Simulation summary

When YCuSe2 [No. 12] is calculated with PET-OMAD-S (machine-learned potential), the lowest zone-centre optic mode frequency (negative when imaginary) is 67.69 1/cm.
We ran r2SCAN on IrPtAg2Al4 [P4mm] (+1.5% uniaxial strain along [100]) and found that its DOS near EF (about ±0.2 eV) is 0.275 states/eV per atom, its strain-induced change in total energy is 1.404 meV per atom and its uniaxial normal stress (compression negative) is 1.780 GPa.
We ran r2SCAN on cubic germanium selenide and found that its cell volume per atom is 22 Å3/atom. As measured, GeSe (Pnma) has a volume of 22.91 Å³/atom (diffraction).
When LaZnGe [No. 194] is calculated with PBEsol (remark: without LO-TO splitting), the highest phonon wavenumber at q = 0 (without LO–TO splitting) is 246 1/cm.
When HP1-silicon disulfide [No. 14] is calculated with N12-SX, the theoretical minimum direct band gap is 4.570 eV and the reciprocal of the direction-averaged inverse hole effective mass is 1.640 m₀.
We ran r2SCAN on Fe2NiSn3 [Cmmm] and found that its formation energy from the elements is 0.0 eV per atom.
When calcium disulfide (CaS2) [No. 33] is calculated with r²SCAN+D3(BJ), the theoretical band-gap energy is 2.5 eV.
We ran LDA on Hf2ZrTiSi4 [No. 6] ([100] axis strained uniaxially by -4.5%) and found that its DOS near EF (about ±0.2 eV) is 0.256 states/eV per atom.